Computed values

Na₂LiVO₄ [I4̄2m] by r2SCAN+D3 → volume 12.9 Å³/atom
Mg₃SbAs [P2₁/m] by r2SCAN+rVV10 → volume 23.4 Å³/atom
Ta₂BeB₆ [P6mm] by DFT-r2SCAN → volume 8.8 Å³/atom
CsBa₂Br₄Cl [I4/mcm] by r2SCAN+rVV10 → volume 35.4 Å³/atom
Li₇Rh [Fm3̄m] by DFT-r2SCAN → volume 15.6 Å³/atom
BaAl₂ThO₆ [P4/mmm] by DFT-r2SCAN → volume 11.2 Å³/atom
K₂Au₂SnS₄ [P1̄] by r2SCAN+rVV10 → volume 26.4 Å³/atom; vs experiment: volume 26.85 Å³/atom (diffraction)
PbB₂₆O₄₀ [C2] by DFT-HSE06 → volume 12.5 Å³/atom